Calculated properties

Task: estimate the r²SCAN+U result for KFeTiO$_{4}$ (space group Pc, monoclinic).
Answer: largest atomic moment 3.76 μB, magnetisation 0.00 T and lead of parallel spins over the best other order -8.2 meV per magnetic atom

Task: estimate the r²SCAN+U result for MgMn$_{2}$ReO$_{6}$ (space group R3, rhombohedral) (remark: the magnetic order is undecided).
Answer: largest atomic moment 4.06 μB and magnetisation 0.00 T

Task: estimate the DFT (r2SCAN) result for Cu$_{3}$Mn$_{5}$O$_{12}$ (space group Immm, orthorhombic).
Answer: largest atomic moment 3.26 μB, magnetisation 0.89 T, size of the spin polarisation at Fermi level 90 % and lead of parallel spins over the best other order 15 meV per magnetic atom

Task: estimate the DFT (r2SCAN) result for AgBa$_{2}$O$_{3}$ (space group Immm, orthorhombic).
Answer: largest atomic moment 0.13 μB, magnetisation 0.00 T and lead of parallel spins over the best other order -8 meV per magnetic atom

Q: What does DFT (r2SCAN) give for Ca2CrRuO6 (space group P2_1/c, No. 14)?
A: The largest atomic moment is 2.23 μB, the magnetisation is 0.00 T, the size of the spin polarisation at Fermi level is 0.0 % and the lead of parallel spins over the best other order is -88 meV per magnetic atom.

Q: What does DFT (r2SCAN) give for Na$_{2}$La$_{2}$Fe$_{2}$Cl$_{3}$ (space group P$\bar{3}$m1, trigonal)?
A: The largest atomic moment is 2.23 μB, the magnetisation is 0.00 T, the size of the spin polarisation at Fermi level is 0.0 % and the lead of parallel spins over the best other order is -34 meV per magnetic atom.

Q: What does r²SCAN+U+rVV10 give for MnNbI$_{6}$ (space group C2, monoclinic)?
A: The largest atomic moment is 4.60 μB, the magnetisation is 0.24 T and the lead of parallel spins over the best other order is 1 meV per magnetic atom.

Task: estimate the DFT (PBE) result for Mn$_{2}$CoSb (space group F$\bar{4}$3m, cubic).
Answer: largest atomic moment 2.99 μB, magnetisation 0.87 T, size of the spin polarisation at Fermi level 98 % and lead of parallel spins over the best other order 1 meV per magnetic atom
In experiments on it, the saturation moment per atom is 0.98 μB (polycrystal, 5 K, SQUID).

Task: estimate the DFT (r2SCAN) result for K$_{4}$CoO$_{2}$I (space group Immm, orthorhombic).
Answer: largest atomic moment 1.91 μB, magnetisation 0.00 T, size of the spin polarisation at Fermi level 0.0 % and lead of parallel spins over the best other order -10 meV per magnetic atom

Task: estimate the DFT (r2SCAN) result for EuCd (space group Pm$\bar{3}$m, cubic).
Answer: largest atomic moment 6.97 μB, magnetisation 0.00 T, size of the spin polarisation at Fermi level 0.0 % and lead of parallel spins over the best other order -56 meV per magnetic atom

Q: What does DFT (PBE) give for Eu$_{2}$AlTaO$_{6}$ (space group Fm$\bar{3}$m, cubic)?
A: The largest atomic moment is 6.74 μB, the magnetisation is 1.36 T and the lead of parallel spins over the best other order is 3 meV per magnetic atom.

Q: What does DFT (r2SCAN) give for LiCrS$_{2}$ (space group Fd$\bar{3}$m, cubic)?
A: The largest atomic moment is 2.81 μB, the magnetisation is 0.55 T and the lead of parallel spins over the best other order is 4 meV per magnetic atom.
As measured, LiCrS2 (P-3m1) has an ordered moment of 2.26 μB (for Cr, powder neutron diffraction).

Q: What does r²SCAN+rVV10 give for Rb$_{2}$MnOsH$_{6}$ (space group P$\bar{3}$m1, trigonal)?
A: The largest atomic moment is 3.88 μB, the magnetisation is 0.00 T and the lead of parallel spins over the best other order is -1 meV per magnetic atom.

Q: What does DFT (r2SCAN) give for spinel cadmium thiochromite (space group Fd$\bar{3}$m, cubic)?
A: The largest atomic moment is 2.81 μB, the magnetisation is 0.51 T and the lead of parallel spins over the best other order is 13 meV per magnetic atom.
Experimentally, it has an ordered moment of 3 μB (normal cubic spinel, single crystal, for Cr, 2 K, SQUID magnetometry) and a saturation moment per atom of 0.86 μB (spinel).

Task: estimate the DFT (r2SCAN) result for TlV2S4 (space group Imm2).
Answer: largest atomic moment 1.01 μB, magnetisation 0.00 T and lead of parallel spins over the best other order -41 meV per magnetic atom

Q: What does DFT (r2SCAN) give for TaCo$_{2}$RhH (space group P4/mmm, tetragonal)?
A: The largest atomic moment is 0.69 μB, the magnetisation is 0.21 T, the size of the spin polarisation at Fermi level is 86 % and the lead of parallel spins over the best other order is 52 meV per magnetic atom.

Task: estimate the DFT (PBE) result for CeRhAl4Si2 (space group P4/mmm).
Answer: largest atomic moment 0.58 μB, magnetisation 0.00 T, size of the spin polarisation at Fermi level 0.0 % and lead of parallel spins over the best other order -6 meV per magnetic atom
In the lab, it shows an ordered moment of 1.14 μB (for Ce, at 3.2 K, by neutron diffraction, on a powder).

Q: What does DFT (r2SCAN) give for CuMn$_{2}$Se$_{4}$ (space group Fd$\bar{3}$m, cubic)?
A: The largest atomic moment is 3.74 μB, the magnetisation is 0.57 T, the size of the spin polarisation at Fermi level is 97 % and the lead of parallel spins over the best other order is 60 meV per magnetic atom.

Task: estimate the DFT (r2SCAN) result for LiV$_{2}$S$_{4}$ (space group Pnnm, orthorhombic).
Answer: largest atomic moment 0.78 μB, magnetisation 0.00 T, size of the spin polarisation at Fermi level 0.0 % and lead of parallel spins over the best other order -25 meV per magnetic atom

Task: estimate the DFT (r2SCAN) result for Fe$_{3}$NiAs$_{2}$ (space group I$\bar{4}$2d, tetragonal).
Answer: largest atomic moment 3.03 μB, magnetisation 1.11 T, size of the spin polarisation at Fermi level 85 % and lead of parallel spins over the best other order 60 meV per magnetic atom

Q: What does DFT (r2SCAN) give for CaUF$_{6}$ (space group P$\bar{6}$, hexagonal)?
A: The largest atomic moment is 1.69 μB, the magnetisation is 0.00 T and the lead of parallel spins over the best other order is -5 meV per magnetic atom.

Q: What does DFT (r2SCAN) give for Li$_{3}$Mn$_{2}$Fe$_{3}$O$_{8}$ (space group P$\bar{4}$2m, tetragonal)?
A: The largest atomic moment is 3.99 μB, the magnetisation is 0.27 T, the size of the spin polarisation at Fermi level is 55 % and the lead of parallel spins over the best other order is -82.3 meV per magnetic atom.

Task: estimate the DFT (r2SCAN) result for BiMn$_{3}$Te$_{2}$ (space group R$\bar{3}$m, rhombohedral).
Answer: largest atomic moment 4.32 μB, magnetisation 0.33 T, size of the spin polarisation at Fermi level 69 % and lead of parallel spins over the best other order -79 meV per magnetic atom

Q: What does r²SCAN+U give for Rb$_{2}$MnO$_{3}$ (space group Cmcm, orthorhombic)?
A: The largest atomic moment is 2.41 μB, the magnetisation is 0.00 T and the lead of parallel spins over the best other order is -11.5 meV per magnetic atom.

Q: What does r²SCAN+U give for MnO (manganous oxide) (space group Cmc2$_{1}$, orthorhombic)?
A: The largest atomic moment is 4.00 μB, the magnetisation is 0.00 T and the lead of parallel spins over the best other order is -171 meV per magnetic atom.
When MnO (Fm-3m) is measured, the ordered moment is 5 μB (for Mn, neutron diffraction).

Task: estimate the DFT (r2SCAN) result for Ir2VGa (space group I4/mmm) (remark: the magnetic order is undecided).
Answer: largest atomic moment 0.29 μB, magnetisation 0.06 T, size of the spin polarisation at Fermi level 60 % and lead of parallel spins over the best other order 1 meV per magnetic atom

Task: estimate the r²SCAN+rVV10 result for CrOF (space group P3m1, trigonal) (remark: the magnetic order is undecided).
Answer: largest atomic moment 2.40 μB, magnetisation 1.04 T and lead of parallel spins over the best other order 0.0 meV per magnetic atom

Task: estimate the r²SCAN+rVV10 result for LaRuI (space group P6$_{3}$/mmc, hexagonal).
Answer: largest atomic moment 0.52 μB, magnetisation 0.06 T, size of the spin polarisation at Fermi level 36 % and lead of parallel spins over the best other order -1 meV per magnetic atom

Task: estimate the DFT (r2SCAN) result for BaGd$_{2}$PtO$_{5}$ (space group P4/mbm, tetragonal).
Answer: largest atomic moment 6.84 μB, magnetisation 0.00 T and lead of parallel spins over the best other order -3 meV per magnetic atom

Task: estimate the r²SCAN+U result for Ba$_{2}$CoF$_{6}$ (space group I4/mmm, tetragonal).
Answer: largest atomic moment 2.59 μB, magnetisation 0.00 T and lead of parallel spins over the best other order -36 meV per magnetic atom

Task: estimate the DFT (r2SCAN) result for LiCrGe$_{2}$O$_{6}$ (space group C2/c, monoclinic) (remark: the magnetic order is undecided).
Answer: largest atomic moment 2.36 μB, magnetisation 0.31 T and lead of parallel spins over the best other order 0.0 meV per magnetic atom
In experiments on LiCrGe2O6 (monoclinic pyroxene, low-temperature, P21/c), the ordered moment is 2.33 μB (powder, for Cr, neutron diffraction).

Q: What does DFT (r2SCAN) give for Li$_{2}$EuO$_{2}$ (space group P$\bar{3}$m1, trigonal) (remark: the magnetic order is undecided)?
A: The largest atomic moment is 6.66 μB, the magnetisation is 1.41 T, the size of the spin polarisation at Fermi level is 100 % and the lead of parallel spins over the best other order is 0.0 meV per magnetic atom.